Crystal & Space group & Case & Method & Remark & Result & expt. \\
\hline
rhombohedral aluminium carbide & R-3m, No. 166 & Sb-on-Al substitution (site 1 of 2), 1 in 28 & LDA & - & calculated widest gap near the Fermi level 1.507 eV; calculated gap between filled and empty levels 0.000 eV & undoped Al4C3 (R-3m): band gap = 2.3 eV (single crystal, optical absorption) \\
LaFe3Ge2 & P63/mmc, No. 194 & - & r²SCAN+rVV10 & - & density of states within about 0.4 eV of the Fermi level 0.624 states/eV per atom; spin polarisation near the Fermi level -26.47 %; largest spin moment on one atom 2.834 μB & - \\
RhPoBr & C2/m, No. 12 & isolated sheet, 2 layers & HSE12 & - & ionization energy 5.68 eV & - \\
xenotime-type scandium orthoarsenate & - & - & HSE06 & - & formation energy -2.40 eV/atom & - \\
TiAuAl & - & film with its surfaces parallel to the (11-20) planes, about 11 Å thick, with In for the outermost Al & r2SCAN & - & density of states within about 0.2 eV of the Fermi level 0.927 states/eV per atom & - \\
BaGa4O7 & C2/c, No. 15 & neutral O vacancy defect (site 2 of 4), 24-atom cell & HSE06 & - & mean outward shift of the defect site's first shell of neighbours -0.237 Å; largest shift of a host atom 0.273 Å & - \\
copper(II) molybdate-III & - & Hf-on-Cu substitution, 1 in 4 & HSE06 & not the ground state; doubtful: it includes the strain energy of another functional's geometry & substitution energy -6.50 eV & - \\
Hf2TiCrN4 & I-4m2 & W substituting for Cr, 1 in 4 & PBEsol & doubtful & net spin moment of the cell 7.686 μB & - \\
InAl4AsSb4 & R3m & (11-20) surface, 4.3 Å film & HSE06 & - & electron affinity 3.50 eV & - \\
Ga5Al3Se4S4 & P3m1, No. 156 & neutral Al on the Ga site (site 2 of 5), 48-atom cell, from the pure elements & rVV10 & - & formation energy -0.40 eV & - \\
Ti4NiCu & P4/mmm, No. 123 & Co-on-Ni substitution, 1 in 4 & HSE06 & doubtful: it includes the strain energy of another functional's geometry & substitution energy 0.47 eV & - \\
Ba4SrSn3O12 & Im-3m, No. 229 & neutral Ba vacancy defect, 40-atom cell, from the pure elements & HSE06 & doubtful: it includes the strain energy of another functional's geometry & formation energy 10.65 eV & - \\
Nb6C3N & R3, No. 146 & neutral Nb vacancy defect (site 1 of 2), 40-atom cell, from the pure elements & PET-OMAD-S (machine-learned potential) & - & formation energy 4.42 eV & - \\
beta-MoSi2 & P6222 & Pt substituting for Si, 1 in 18 & PBEsol & - & substitution energy 0.98 eV & - \\
InGa3PSb3 (010) & P1, No. 1 & 8.5 Å film & PET-OMAD-S (machine-learned potential) & - & surface energy 0.46 J/m2 & - \\
BaCd2 (110) & Imma, No. 74 & 11.0 Å film & HSE12 & doubtful: it includes the strain energy of another functional's geometry & surface energy 0.58 J/m2 & - \\